First-principles data

| Formula | Symmetry | System | Functional | Computed smallest direct gap [eV] | experiment |
|---|---|---|---|---|---|
| Ga2NAs | P3m1 | (11-20) surface, 7.1 Å film | DFT (PBE) | 0.664 | - |
| Al2NP | P3m1 | - | HSE06 hybrid DFT | 0.230 | - |
| Ga2AlPAs2 | Cm | (010) surface, 7.9 Å film | r2SCAN meta-GGA | 1.673 | - |
| chalcopyrite CuInSe2 | - | (110) surface plane, 6.1 Å film | DFT (PBEsol) | 0.937 | bulk CuInSe2 (chalcopyrite, I-42d): band gap 1.02 eV (300 K) |
| ordered HgS0.5Te0.5 | P3m1 | (11-20) surface plane, 8.8 Å film | DFT (PBEsol) | 0.895 | - |
| ordered W0.5Mo0.5Se2 | Pmma | 2D sheet, 2 layers | optB88-vdW | 1.447 | bulk W0.5Mo0.5Se2 (alloy, P63/mmc): smallest direct gap 1.56 eV (optical absorption at room temperature) |
| LiCuHf2Se5 | Cmcm | 2D sheet, 1 layer | HSE06 hybrid DFT | 1.159 | - |
| ordered MgCl1.5Br0.5 | P-6m2 | (11-20) surface plane, 4.3 Å film | DFT-LDA | 3.296 | - |
| β-Zn2V2O7 | C2/m | - | LDA+U | 2.475 | - |
| Ga3PAs2 | Imm2 | - | DFT (PBE) | 0.963 | - |
| ordered Al0.5Ga0.5As | P-4m2 | (100) surface plane, 10.2 Å film | HSE06@PBE | 1.953 | - |
| MgTe | P63mc | (10-10) surface, 7.9 Å film | HSE06@PBE | 2.913 | bulk MgTe (F-43m): band gap 3.5 eV (quoted in the Experimental column of Table 1) |
| ordered InSb0.5As0.5 | Cm | (010) surface plane, 13.4 Å film | DFT (PBEsol) | 0.519 | InSb0.5As0.5 (alloy, zinc blende, F-43m): band gap 0.11 eV (film, 5 K, magneto-infrared transmission) |
| ordered Sn0.25Si0.25Ge0.5 | R3m | (11-20) surface plane, 6.2 Å film, hydrogen-capped | DFT (PBEsol) | 1.372 | - |
| NbNO | I41md | (110) surface, 5.6 Å film | DFT (PBE) | 1.897 | NbNO (P21/c): band gap 2.1 eV (film) |
| 1T-PtSe2 | - | 2D sheet, 2 layers | DFT (PBE) | 0.796 | - |